First-principles data

crystal, space group, case, theory, result, measured
Tb2MgZrO6, P21/c, -, r2SCANh, density 7.21 g/cm³; energy above competing phases 42 meV/atom, -
cubic Bi3Y4Sb, "Pm-3m, cubic", -, r2SCAN+rVV10, shear modulus 38 GPa; Young's modulus 95 GPa, -
rhombohedral InBiSe3, "R3m, rhombohedral", -, HSE06 hybrid DFT, computed band gap 1.48 eV, "InBiSe3 (alloy, R-3m): band gap 0.85 eV (film, optical)"
monoclinic Ta49As6Se17, "Pm, monoclinic", -, r2SCAN+rVV10, computed band gap 0.00 eV, -
trigonal BiSrSbO6, "P312, trigonal", -, HSE06 hybrid DFT, net moment 0.00 μB/atom, -
Ca2MgWO6, R3, -, HSE06 hybrid DFT, "electronic permittivity 3.82; lowest optical vibration at Γ 98 cm⁻¹; highest vibration at Γ, with the longitudinal shift 864 cm⁻¹", -
Cs2MgBr4, I4/mmm, -, HSE06 hybrid DFT, computed least direct gap 5.23 eV, -
rhombohedral thallium hexafluoroantimonate, "R-3, rhombohedral", (3-1-21) surface plane, r2SCAN+rVV10, surface energy 0.27 J/m2, -
triclinic Zn16Sn8Si8BiP31, "P1, triclinic", -, r2SCAN meta-GGA, net moment 0.00 μB/atom, -
hexagonal Ta4GeC3, "P63/mmc, hexagonal", "face: (0 0 1), rich: Ge", r2SCAN meta-GGA, surface energy of the lowest termination of (001) at the Ge-rich limit 1.20 J/m²; work function of the lowest termination of (001) at the Ge-rich limit 5.55 eV, -
layered perovskite distrontium iridium tetroxide, -, neutral vacant oxygen site, r2SCAN meta-GGA, change of the net moment by a vacancy 0.23 μB, -
rhombohedral BiSb3Te3, "R-3m, rhombohedral", (0001) surface plane, r2SCAN+rVV10, work function 4.53 eV, -
monoclinic Bi2PbO4, "C2/m, monoclinic", -, r2SCAN+rVV10, energy of formation -1.19 eV/atom, -
tetragonal Fe5Ge4, "I4/m, tetragonal", -, r2SCAN meta-GGA, shear modulus 49 GPa; Young's modulus 128 GPa, -
tetragonal Zn2Mg9As4Te5, "I-4m2, tetragonal", -, HSE06 hybrid DFT, computed band gap 1.54 eV, -
orthorhombic Bi2SeS2, "Pnma, orthorhombic", -, HSE06 hybrid DFT, computed band gap 1.39 eV, -